Calculated properties

crystal  symmetry  system  theory  remark  result  experiment
Ti4CuAl  P4/mmm  -  LAK  doubtful: it includes the strain energy of another functional's geometry  heat of formation -0.2 eV/atom  -
SbBSe  R-3m, No. 166  -  r²SCAN+rVV10  -  ρ_calc 6.136 g/cm3; average nearest-neighbor distance ⟨dNN⟩ 2.472 Å; a-axis lattice constant 3.478 Å; c 32.79 Å; average distance from the Sb site to its 9 nearest neighbors 2.842 Å  -
double perovskite Ba2FeMoO6  Fm-3m, No. 225  -  WC  -  net magnetization 0.4 μB per atom  saturation moment per atom 0.372 μB (polycrystal, 10 K, SQUID magnetometry)
Fe2Ga2O5  P-3m1, No. 164  NM calculation  r²SCAN+rVV10  -  a-axis lattice constant 3.036 Å; c 11.49 Å; ρ_calc 5.995 g/cm3; average nearest-neighbor distance ⟨dNN⟩ 1.900 Å  -
Rb2Sb2SSe3  P1  -  PBEsol  -  static dielectric constant κ 15  -
LaNi4Ag  F-43m, No. 216  -  SCAN  doubtful: it includes the strain energy of another functional's geometry  heat of formation -0.1 eV/atom  -
Au2ClF3  C2, No. 5  under +1.8% shear between [001] and [010]  rev-vdW-DF2  doubtful: the gap is so narrow that the bands may be crossed or inverted  theoretical band gap 0.1 eV  -
Sn2SeTe  -  2D slab, under an in-plane biaxial strain of +1.2%  r2SCAN  -  IP 4.4 eV  -
Y2Ni3ZnGe4  P-4m2, No. 115  at 8 GPa  r2SCAN  -  volume change -5.582 %  -
PdAuCu3  C2/c, No. 15  -  PBEsol  -  cell volume per atom 13 Å3/atom  -
MoCu2Co  Cmcm  -  PBEsol  -  density of states within about 0.2 eV of the Fermi energy 1.050 states/eV per atom  -
NbV2Si  Ama2, No. 40  -0.5% isotropic strain within the (100) plane  r²SCAN+SOC  -  cell volume per atom 14 Å3/atom  -
MoVGaC  P-3m1, No. 164  -  LDA  doubtful: it includes the strain energy of another functional's geometry  heat of formation -0.4 eV/atom  -
Au3PSe4  I-42m, No. 121  -  PBEsol  -  ρ_calc 8.116 g/cm3; average nearest-neighbor distance ⟨dNN⟩ 2.406 Å; a-axis lattice constant 5.799 Å; c 11.41 Å; average distance from the Au site to its 4 nearest neighbors 2.566 Å  -
Hf4V2Ge5  Ibam, No. 72  -  r2SCAN  -  heat of formation -0.7 eV/atom  -
PbTaNbV2O11  R3m, No. 160  +1% isotropic strain within the (0001) plane  PBEsol  -  me* 0.89 m_0  -
GaBi3Se2Te4  Imm2, No. 44  -  PBEsol  -  cell volume per atom 29 Å3/atom  -
Ti3MoSi2  P-3m1, No. 164  -  r2SCAN  -  heat of formation -0.6 eV/atom  -
PbCuF4  C2/m  -  r2SCAN  -  heat of formation -2.2 eV/atom  -
C8H6N2O2S4  P-1, No. 2  -  r²SCAN+D3(BJ)  -  me* 0.99 m_0  -
CuFeBr2I2  P1, No. 1  -1% isotropic strain within the (001) plane  HSE03  -  theoretical band gap 1.8 eV  -
Ba2CoCuN2  Pmmm, No. 47  -  PBEsol  -  density of states within about 0.4 eV of the Fermi energy 0.571 states/eV per atom; highest spin magnetic moment among all atomic sites 0.761 μB  -
K2ZnCl2Br2  I4/mmm, No. 139  -  PET-OMat-S (machine-learned potential)  -  bulk modulus 18 GPa  -
BaTlO3  Pm-3m, No. 221  -  LDA  -  cell volume per atom 15 Å3/atom  -